First-principles data

Calculations on a Zn dopant on a Cu site (Zn_Cu) (4-fold site) in Ca2MgCu3As4 in P-4m2 (1 out of 12) with r²SCAN yield a lattice constant a of 4.290 Å, a c of 10.28 Å, an average bond length at the dopant site (4 nearest neighbors) of 2.614 Å and a ΔV_atom/V_atom of 1.311 %. Calculations on Pd2AuZn in P4/mmm with r²SCAN yield a lattice constant a of 2.943 Å, a c of 6.952 Å, a theoretical density of 13.10 g cm⁻³, an average nearest-neighbor distance ⟨d_NN⟩ of 2.653 Å and an average bond length from Pd to its 13 closest atoms of 2.814 Å. Calculations on AuSn5P4 in I4/mmm with PBEsol yield a lattice constant a of 3.924 Å, a c of 27.67 Å, a theoretical density of 7.129 g cm⁻³, an average nearest-neighbor distance ⟨d_NN⟩ of 2.725 Å and a shortest interatomic distance of 2.704 Å. Calculations on a sheet of Mo2Se3Te with HSE06 yield a lattice constant a of 3.338 Å, a lattice parameter b of 5.771 Å and a thickness excluding van der Waals radii of 3.508 Å. Calculations on Sc4InSnC2 in P-6m2 with r²SCAN yield a lattice constant a of 3.363 Å, a c of 15.02 Å, a theoretical density of 4.937 g cm⁻³, an average nearest-neighbor distance ⟨d_NN⟩ of 2.515 Å and a shortest interatomic distance of 2.280 Å. Calculations on a Si dopant on a N site (Si_N) (6-fold site) in CaTiN2 in Pmmn (1 out of 16) with r²SCAN yield a lattice constant a of 3.926 Å, a lattice parameter b of 3.679 Å, a c of 7.752 Å, an average nearest-neighbor distance at the doped site of 2.380 Å and a ΔV_atom/V_atom of 4.781 %. Calculations on Cd4Hg2Se3Te3 in Pm with r²SCAN yield a lattice constant a of 7.772 Å, a lattice parameter b of 4.500 Å and a c of 11.00 Å. Calculations on Ta2Mo2CN3 in P3m1 with r²SCAN yield a lattice constant a of 2.910 Å and a c of 11.53 Å. With r²SCAN, we obtain for Pb substituting for Ga in AuGa in Pnma (1 in 16) a lattice constant a of 6.212 Å, a lattice parameter b of 3.681 Å, a c of 6.381 Å, an average bond length at the dopant site (8 nearest neighbors) of 2.978 Å and a ΔV_atom/V_atom of 2.810 %. Calculations on Cd substituting for In in Pd3InSn2 in C2/m (1 in 6) with r²SCAN yield a lattice constant a of 7.107 Å, a lattice parameter b of 12.21 Å, a c of 5.572 Å, an average bond length at the dopant site (6 nearest neighbors) of 2.789 Å and a ΔV_atom/V_atom of -0.035 %. With r²SCAN, we obtain for a Bi dopant on a Si site (Bi_Si) in Zr2TaSi2 in P4/mbm (12.5% Bi doping) a lattice constant a of 6.936 Å, a c of 3.802 Å, an average bond length at the dopant site (9 nearest neighbors) of 2.861 Å and a ΔV_atom/V_atom of 3.826 %. Calculations on Sr3InAlSi2 in Imm2 with r²SCAN yield a lattice constant a of 4.270 Å, a lattice parameter b of 4.871 Å, a c of 19.53 Å, a theoretical density of 3.767 g cm⁻³, an average nearest-neighbor distance ⟨d_NN⟩ of 2.925 Å and a shortest interatomic distance of 2.525 Å. Calculations on Ca2MgSi2O7 in P-421m with HSE06 yield a lattice constant a of 7.835 Å and a c of 5.006 Å. In the lab, Ca2MgSi2O7 (P-421m) shows a = 7.835, c = 5.009 Å (300 K, diffraction). With r²SCAN, we obtain for a Zn dopant on an Al site (Zn_Al) (next to 4 P) in Al4NP3 in Amm2 (1 out of 24) a lattice constant a of 3.655 Å, a lattice parameter b of 7.402 Å, a c of 10.37 Å, an average bond length at the dopant site (4 nearest neighbors) of 2.272 Å and a ΔV_atom/V_atom of -0.421 %. Calculations on Sn3Ge3Si in Cm with r²SCAN yield a lattice constant a of 14.11 Å, a lattice parameter b of 4.260 Å and a c of 12.82 Å. Calculations on Ti substituting for In in CaInO2Cl in C2/m (1 in 6) with r²SCAN yield a lattice constant a of 11.08 Å, a lattice parameter b of 3.928 Å, a c of 8.600 Å, an average bond length at the dopant site (5 nearest neighbors) of 1.940 Å and a ΔV_atom/V_atom of 0.046 %.